Simulation summary

With PBEsol, we obtain for MnSe2 (space group Pa-3) (+1% biaxial strain in the (001) plane) (remark: not the ground state) a volume of 16.5 Å³ per atom.
Experimentally, PtFe (P4/mmm) has a volume of 13.70 Å³/atom (diffraction). With PBEsol, we obtain for PtFe (space group #221) (remark: not the ground state) a volume of 13.8 Å³ per atom.
With r2SCAN, we obtain for Pb6GaAlZr10 (space group #162) a volume of 22.2 Å³ per atom.
In the lab, ZrGeO4 (I41/a) shows a volume of 10.41 Å³/atom (diffraction). Calculations on ZrGeO4 (space group #4) with rigid-ion Morse (force field) (remark: doubtful: it relaxed to a cell whose proportions differ from the given one's by over 8%) yield a volume of 11.0 Å³ per atom.
Calculations on BiSbS3 (space group #5) (+1% (001) biaxial strain) with PBEsol yield a volume of 24.8 Å³ per atom.
Calculations on PbSiGe2 (space group P-4m2) (-2% uniaxial strain along [110]) with SevenNet-0 (machine-learned potential) (remark: doubtful: it relaxed to a cell whose proportions differ from the given one's by over 8%) yield a volume of 27.5 Å³ per atom.
Experimentally, TaBiO4 (Pnna) has a volume of 13.72 Å³/atom (diffraction). Calculations on TaBiO4 (space group #141) with PBEsol yield a volume of 15.7 Å³ per atom.
Calculations on TiGeSiO6 (space group #3) (under uniaxial strain of -2% in the [010] direction) with PET-OMAD-S (machine-learned potential) yield a volume of 16.6 Å³ per atom.
With PBEsol, we obtain for V2Ti3N5 (space group #166) (under uniaxial strain of +3% in the [0001] direction) a volume of 9.1 Å³ per atom.
With PBE, we obtain for Li3Te4TaO12 (space group #1) (-1.5% (001) biaxial strain) a volume of 14.4 Å³ per atom.
With PET-OMAD-S (machine-learned potential), we obtain for ZnMg3O4 (space group #156) (-1.5% (11-20) biaxial strain) a volume of 11.7 Å³ per atom.
With r2SCAN, we obtain for Ti7CN6 (space group #166) a volume of 9.6 Å³ per atom.
Calculations on CdPb2S3 (space group #164) with MACE-MPA-0 (machine-learned potential) yield a volume of 24.8 Å³ per atom.
Calculations on GaInN2 (space group #156) with PBEsol yield a volume of 13.4 Å³ per atom.
Calculations on TiHf3O8 (space group #115) with SevenNet-l3i5 (machine-learned potential) yield a volume of 11.0 Å³ per atom.
In the lab, GaAs (F-43m) shows a volume of 22.59 Å³/atom (diffraction). With PBEsol+D3(BJ), we obtain for zinc-blende GaAs (space group #216) a volume of 22.0 Å³ per atom.
With PET-OMAD-S (machine-learned potential), we obtain for Cd2Sn2Se3Te (space group #47) a volume of 25.4 Å³ per atom.
Experimentally, SiC (R3m) has a volume of 10.36 Å³/atom (diffraction). With RPBE, we obtain for SiC (space group #194) a volume of 8.7 Å³ per atom.
With SevenNet-l3i5 (machine-learned potential), we obtain for Sn2NiAg5 (space group #25) a volume of 18.3 Å³ per atom.
Calculations on BaNa4N2 (space group #141) (under 6 GPa pressure) with PBE yield a volume of 19.4 Å³ per atom.
Calculations on Ge5Si (space group #156) (+2.25% (11-20) biaxial strain) with MACE-MPA-0 (machine-learned potential) yield a volume of 23.5 Å³ per atom.
With MACE-MPA-0 (machine-learned potential), we obtain for Nb2SrBaO6 (space group #123) a volume of 13.9 Å³ per atom.
With LDA, we obtain for RbCs (space group #123) a volume of 89.7 Å³ per atom.
Calculations on HfZrSe4 (space group I-4m2) with SevenNet-0+D3(BJ) (machine-learned potential) yield a volume of 25.2 Å³ per atom.